Simulation summary

indium phosphide / GW (G0W0 from PBE) / calculated band gap: 1.19 eV; vs experimental value: band gap 1.34 eV (zincblende, 298 K, direct)
rutile hafnia / DFT (PBEsol) (remark: without LO-TO splitting) / top optical phonon: 787 cm-1; vs experimental value: HfO2 (P21/c): highest zone-centre phonon 773 cm⁻¹ (Raman scattering)
ZrNiAl-type HfRuP, -3% biaxial (11-20) strain at constant perpendicular cell length / DFT (PBEsol) / density of states within about 0.2 eV of the Fermi level: 0.556 states/eV per atom / mean in-plane stress, positive in tension: -19.43 GPa
Ti3Ni3Al2 (Pm, No. 6), +2% strain along the [001] axis, no transverse cell relaxation / MEAM (force field) / energy relative to the unstrained cell: 3.949 meV/atom / uniaxial stress, positive in tension: 4.448 GPa
2H-CuAlO2 (P63/mmc), +1% biaxial strain in the (0001) plane / DFT (PBEsol) (remark: doubtful) / strain normal to the (0001) plane: -0.340 %
K4CdP2 (R-3m, No. 166), -1.6% strain applied along the [11-20] axis / SevenNet-l3i5 (machine-learned potential) / energy relative to the unstrained cell: 0.688 meV/atom / uniaxial stress, positive in tension: -0.374 GPa
ZrSiC2 (P63mc, No. 186), under biaxial strain of +1.5% in the (0001) plane / PET-OMAD-S (machine-learned potential) / volume: 13.5 Å³/atom
H2CdO2, 2D sheet, -1% in-plane biaxial strain / r2SCAN meta-GGA (remark: without LO-TO splitting) / top optical phonon: 3865 cm-1